cubic Na2MoO4 was studied in r²SCAN+D4, where its low-frequency dielectric constant equals 5.8. Measurements on it find a static permittivity of 4.1 (α, ceramic, at 13.394 GHz, sintered at 660 °C).

AlB2-type VB2 (P6/mmm) was studied in LAK, where its lattice parameter a equals 2.994 Å and its lattice parameter c equals 3.048 Å. In the lab, it shows a = 3, c = 3.05 Å (AlB2 type, approximate).

cubic Tl2O3 was studied in r²SCAN, where its cohesion energy equals 3.32 eV atom⁻¹. As measured, it has a cohesive energy of 3.12 eV per atom (heats of formation).

Within PET-OMat, harmonic, on a structure that the potential relaxed and DFT didn't, rocksalt EuSe is found to have a TO(Γ) frequency of 129 cm-1. Measurements on it find a zone-centre TO phonon of 127 cm⁻¹ (face centered cubic).

marcasite-type RuAs2 (Pnnm) was studied in r²SCAN+D3, where its ΔE_f equals -0.48 eV atom⁻¹.

paraelectric SbSI was studied in PBE+D3, where its volume equals 28.9 A^3/atom. Experimentally, SbSI (Pnma) has a volume of 29.49 Å³/atom (diffraction).

Na3WO4Cl (P4/nmm) was studied in PBE+U, where its lattice parameter a equals 7.604 Å and its lattice parameter c equals 5.411 Å. In experiments on Na3WO4Cl (P4/nmm), a = 7.518, c = 5.36 Å (293 K, diffraction).

rocksalt BaS (Fm-3m) was studied in B3LYP, where its computed E_g equals 3.63 eV. As measured, it has a band gap of 4.0 eV.

Within RPBE, thenardite-type Cd2SiO4 is found to have a lattice parameter a of 6.212 Å, a cell length b of 10.191 Å and a lattice parameter c of 11.993 Å. In experiments on it, a = 6.011 Å (single crystal, single-crystal X-ray diffraction, on the paper's own axes).

EuCdGeS4 (Ama2) (on the r2SCAN structure) was studied in HLE17, where its computed smallest direct gap equals 2.39 eV. In experiments on EuCdGeS4 (Ama2), the band gap is 2.5 eV.

triclinic Ag2Mo2O7 (on the r2SCAN+rVV10 structure) was studied in r²SCAN (remark: of the electrons alone, at long wavelengths), where its refractive index equals 2.39 and its Δn equals 0.254.

Fe2SiO4 (Pnma) was studied in DFT-LDA, where its bulk modulus B equals 156 GPa. In the lab, it shows a bulk modulus of 137.9 GPa (ultrasonic resonance).

Within HSE, HoIr (Pm-3m) is found to have a ΔE_f of -0.96 eV atom⁻¹. Experimentally, it has a formation enthalpy of -161 kJ/mol (298 K, high temperature calorimetry).

LaIr3 (R-3m) was studied in revPBE+D3, where its magnetic moment equals 0.00 Bohr magnetons per atom.

ZrI3 (Pmmn) was studied in HSEsol, where its volume equals 39.4 A^3/atom. Measurements on ZrI3 (P63/mcm) find a volume of 37.78 Å³/atom (diffraction).

Within LAK, rocksalt MnS is found to have a computed E_g of 2.20 eV.

Within optB88-vdW, CsTmCdTe3 (Cmcm) is found to have a ΔE_f of -1.11 eV atom⁻¹.

Within DFT-LDA, NaVSi2O6 (C2/c) is found to have a lattice parameter a of 9.614 Å, a cell length b of 8.599 Å, a lattice parameter c of 5.193 Å and an interaxial angle β of 107.11 deg. In experiments on it, a = 9.634, b = 8.741, c = 5.296 Å (on the paper's own axes).

rocksalt UO was studied in GGA-PBE, where its volume equals 14.3 A^3/atom. Measurements on it find a volume of 14.89 Å³/atom (diffraction).

Within HSEsol, W5Si3-type Cr5Si3 is found to have a ΔE_f of -0.08 eV atom⁻¹. Experiment gives it a formation enthalpy of -270 kJ/mol, or -0.35 eV/atom.

Within B3LYP, alpha-Li2IrO3 (C2/m) is found to have a ΔE_f of -1.60 eV atom⁻¹.

zinc-blende GaSb (F-43m) was studied in BEEF-vdW, where its longitudinal elastic wave velocity equals 3.87 km/s, its transverse speed of sound equals 2.31 km/s and its θ_Debye equals 241 K. In the lab, it shows a longitudinal speed of sound of 4.26 km/s (298 K), a transverse speed of sound of 2.52 km/s and a Debye temperature of 266 K.

L12 ThRh3 was studied in r²SCAN+rVV10, where its cohesion energy equals 6.68 eV atom⁻¹.

ZrB12 (Fm-3m) was studied in revTPSS, where its bulk modulus B equals 241 GPa. In the lab, it shows a bulk modulus of 234 GPa (from elastic constants measured at low temperature).